Q: What does r²SCAN give for Mn2Ir3(CN)7 (Cm, no. 8)?
A: The formation energy is 0.16 eV per atom.

Q: What does r²SCAN+rVV10 give for MoO2(OH) (Ama2)?
A: The formation energy is -1.71 eV per atom.

Task: estimate the r²SCAN result for NaFe3(SO4)2(OH)6 (R-3m, no. 166).
Answer: formation energy -1.46 eV per atom

Task: estimate the r²SCAN+U result for AgCoF3 (Pm-3m, no. 221).
Answer: formation energy -1.85 eV per atom

Q: What does PBE give for LuSc2Ir2Ga3 (P3m1, no. 156)?
A: The formation energy is -0.77 eV per atom.

Task: estimate the r²SCAN result for Cu3ZnAsO8 (R-3m).
Answer: formation energy -0.74 eV per atom

Task: estimate the r²SCAN result for gadolinium zirconate pyrochlore.
Answer: formation energy -3.75 eV per atom

Task: estimate the PBE result for Na2Hg2MnS4 (P4_2/n, no. 86).
Answer: formation energy -0.56 eV per atom

Q: What does r²SCAN give for Na3Cu7S7 (R3m, no. 160)?
A: The formation energy is -0.58 eV per atom.

Task: estimate the PBE result for Tl3BSe3 (P2_1/m, no. 11).
Answer: formation energy -0.32 eV per atom

Q: What does r²SCAN give for lead metasilicate (R3m, no. 160)?
A: The formation energy is -2.26 eV per atom.
When PbSiO3 (alamosite, P2/c) is measured, the formation enthalpy is -273.83 kcal/mol.

Q: What does r²SCAN give for indium(III) selenide (R3m, no. 160)?
A: The formation energy is -0.69 eV per atom.
When it is measured, the formation enthalpy is -275.8 kJ/mol (recommended value from an assessment of experiments).

Task: estimate the r²SCAN+rVV10 result for Mg3Mn2V2O8 (C2/m, no. 12).
Answer: formation energy -2.55 eV per atom

Q: What does PBE0 give for BaPb2F6 (P-3m1, no. 164)?
A: The formation energy is -2.96 eV per atom.

Task: estimate the PBE result for MgNb2Co3Sb3 (P3m1, no. 156).
Answer: formation energy -0.35 eV per atom

Q: What does PBE give for LiMn6Ge6 (P6/mmm, no. 191)?
A: The formation energy is -0.16 eV per atom.